Simulation summary

We ran DFT (PBEsol) on Mo1 Ru6 W1 (P6̄m2) and found that its volume is 13.8 Å³ per atom.

We ran MACE-MPA-0 (machine-learned potential) on Al2 B1 N4 Y1 (P3m1) and found that its volume is 11.5 Å³ per atom.

We ran DFT (PBE) on AuBiSbCl (R3m) (at 1 GPa) and found that its volume is 33.3 Å³ per atom.

When Ge1 Si5 (I4̄m2) is calculated with PET-OMat-S (machine-learned potential), the volume is 20.9 Å³ per atom.

We ran PET-OMat-S (machine-learned potential) on BaSrBi (Imm2) and found that its volume is 43.6 Å³ per atom.

We ran PBE+rVV10L on Mo2 S2 Se1 Te1 (P3m1) and found that its volume is 20.5 Å³ per atom.

We ran DFT (PBEsol) on Fe1 O6 Ru1 Sc2 (C2/m) (remark: doubtful) and found that its volume is 11.3 Å³ per atom.

We ran DFT (PBEsol) on Ge1 Ta1 (F4̄3m) (at 4 GPa) and found that its volume is 23.2 Å³ per atom.

We ran GFN1-xTB (tight binding) on Ga4As3Sb (Amm2) and found that its volume is 25.3 Å³ per atom.

We ran DFT (PBEsol) on Sn1 Te4 Zr1 (P4̄m2) and found that its volume is 30.7 Å³ per atom.

We ran DFT (PBEsol) on Al1 K1 O6 Zr2 (P4/mmm) and found that its volume is 13.4 Å³ per atom.

We ran DFT (PBEsol) on Ag2 Sn1 Te4 Zn1 (Ama2) and found that its volume is 31.3 Å³ per atom.

When InGaP2 (P3m1) is calculated with DFT-LDA, the volume is 22.3 Å³ per atom.

We ran DFT (PBEsol) on alpha-LiH₂N (I4̄) (at 4 GPa) and found that its volume is 6.9 Å³ per atom. When LiH2N (I-4) at ambient pressure is measured, the volume is 8.15 Å³/atom (diffraction).

We ran CHGNet 0.3.0+D3(BJ) (machine-learned potential) on tantalum pentoxide (Ta₂O₅) (I4/mmm) and found that its volume is 19.0 Å³ per atom. As measured, Ta2O5 (Pmmm) has a volume of 12.73 Å³/atom (diffraction).

We ran r2SCAN meta-GGA on MgTiO3 (C2/m) (+4.5% biaxial strain in the (001) plane) and found that its volume is 11.0 Å³ per atom. As measured, unstrained MgTiO3 (R-3) has a volume of 10.25 Å³/atom (diffraction).